DFT results

orthorhombic BaSrHfSnO6 in Pmmm | GGA-PBE | electron effective mass m*: 0.34 m_0
tetragonal SrMnBi2 in I-4m2, +0.75% uniaxial strain along [110] | GGA-PBEsol | cell volume per atom: 28.4 Å3/atom [experiment: unstrained SrMnBi2 (I4/mmm): volume = 30.32 Å³/atom (diffraction)]
tetragonal Pb2ZrNbO6 in P4mm | SevenNet-0 (machine-learned potential) | minimum optical phonon frequency ω_min at the Γ point (imaginary modes negative): -25.53 cm⁻¹
AlB2As3 in P3m1, +0.8% biaxial strain in the (0001) plane | rVV10 | density of states within about 0.4 eV of the Fermi energy: 0.232 states/eV per atom | strain energy per atom: 1.896 meV per atom | mean in-plane stress σ∥ (positive = tensile): 2.117 GPa
monoclinic Fe3CoNi8 in P2/m | GGA-PBEsol | density of states within about 0.4 eV of the Fermi energy: 0.838 states/eV per atom | spin polarization P close to the Fermi level: -55.53 % | largest atomic spin magnetic moment: 2.894 μ_B
monoclinic Nb2TiWO8 in Cm, +1.5% uniaxial strain along [001], other dimensions held | GGA-PBEsol | calculated band-gap energy: 0.00 eV
Cd2ZnSe3 in I-4m2 | Stillinger-Weber (force field) | B0: 57 GPa
WMoS2Se2, sheet, +1.6% biaxial strain in its plane | HSE06 hybrid DFT | IP: 5.94 eV
monoclinic InGa2AlAs4 in Pm | PBE+D3 (remark: doubtful: it includes the strain energy of another functional's geometry) | ΔEf: -0.34 eV/atom
rhombohedral Hf4C3N in R-3m, +1% biaxial strain in the (0001) plane | PET-OMAD-S (machine-learned potential) | strain energy per atom: 3.488 meV per atom | mean in-plane stress σ∥ (positive = tensile): 4.608 GPa
rutile SnO2 in P42/mnm, -2% biaxial strain in the (110) plane | GGA-PBEsol | minimum optical phonon frequency ω_min at the Γ point (imaginary modes negative): 66.19 cm⁻¹
trigonal HfSSe in P-3m1 | PBE+D3(BJ) | minimum optical phonon frequency ω_min at the Γ point (imaginary modes negative): 23.67 cm⁻¹ | ⟨ε∞⟩: 11.08 [experiment: electronic permittivity = 9.8 (CdI2 type, in the basal plane, 298 K, infrared reflectance)]
Mn3Co2O5 in R-3m, -1.5% biaxial strain in the (11-20) plane | GGA-PBE | magnetic moment: 1.83 μ_B/atom
tetragonal AuSn3 in I4/mmm, on the lattice of AuIn3 | PW91 | density of states within about 0.2 eV of the Fermi energy: 0.419 states/eV per atom | average Fermi velocity: 11.68 10⁵ m/s
Li2AgSn in Fm-3m | DFT-LDA | elastic stiffness c44: 57.98 GPa | Voigt-Reuss-Hill Poisson ratio ν_VRH: 0.297
fluorite ZrO2, at 9 GPa | PBE0 | calculated band-gap energy: 5.86 eV [experiment: ZrO2 (cubic, Fm-3m) at ambient pressure: band gap = 6.1 eV (direct)]
tetragonal AlPO4 in I-4, +1% biaxial strain in the (001) plane | r2SCAN meta-GGA | strain energy per atom: 0.329 meV per atom | mean in-plane stress σ∥ (positive = tensile): 0.340 GPa
cubic IrCuAl in F-43m | MS2 | density of states within about 0.2 eV of the Fermi energy: 0.448 states/eV per atom | average Fermi velocity: 4.977 10⁵ m/s
tetragonal ordered SnS0.25Se0.75 in P4/mmm, on the lattice of Pb4SSe3 | r2SCAN meta-GGA | mean NN distance: 3.026 angstrom | ⟨dNN⟩ (Sn site, 6-fold coordination): 3.065 angstrom
TaNbVN3 in P3m1, at 8 GPa | GGA-PBEsol | density of states within about 0.4 eV of the Fermi energy: 0.296 states/eV per atom
Li2CdZnP2 in R3m, -1% biaxial strain in the (0001) plane | GGA-PBEsol | cell volume per atom: 16.6 Å3/atom
VWN2 in Pmm2, -2.4% uniaxial strain along [001] | LAK | cell volume per atom: 9.4 Å3/atom
gamma-Si3N4 in Fd-3m | GGA-PBEsol | minimum optical phonon frequency ω_min at the Γ point (imaginary modes negative): 309.4 cm⁻¹ | ⟨ε∞⟩: 5.302 | static refractive index n(0) averaged over directions: 2.303 | birefringence (ne − no): 0.000 [experiment: Si3N4 (amorphous): electronic permittivity = 3.8; Si3N4 (phase not stated): refractive index = 2 (at 500 nm)]
MgCd4O5 in R-3m | MACE-MPA-0 (machine-learned potential) | B0: 126 GPa
rhombohedral InAlO3 in R3 | AM05 | electron effective mass m*: 0.26 m_0
orthorhombic Mg2Zn2S3Se in Amm2 | GGA-PBEsol | calculated direct gap Eg,dir: 1.968 eV
rhombohedral Ga5InP2As4 in R3 | HSE06@PBE | calculated direct gap Eg,dir: 1.205 eV
tetragonal Al4P2AsSb in P-42m, -3.6% uniaxial strain along [110], other dimensions held | B3PW91 | calculated direct gap Eg,dir: 1.381 eV
tetragonal ordered Hf0.5Zr0.5O2 in I41/a, -1% uniaxial strain along [001] | GGA-PBE | lattice parameter a: 5.104 angstrom | cell length c: 10.40 angstrom | theoretical density: 8.176 g/cm³ | mean NN distance: 2.069 angstrom | d_min(O–first shell): 2.066 angstrom | longest O bond length in the first coordination shell: 2.085 angstrom
rhombohedral ScGaO3 in R32, R32 order with 75% unlike pairs | GGA-PBEsol | theoretical density: 5.059 g/cm³ | mean NN distance: 1.994 angstrom
trigonal ZrSSe in P-3m1, on the lattice of SnSSe | PBE+D3(BJ) (remark: doubtful: differences from other cells or methods may come from unequal k-meshes, smearings or other settings) | B0: 31 GPa
monoclinic Ga6AlP2As5 in Cm, -1% uniaxial strain along [100] | GGA-PBE | calculated direct gap Eg,dir: 0.738 eV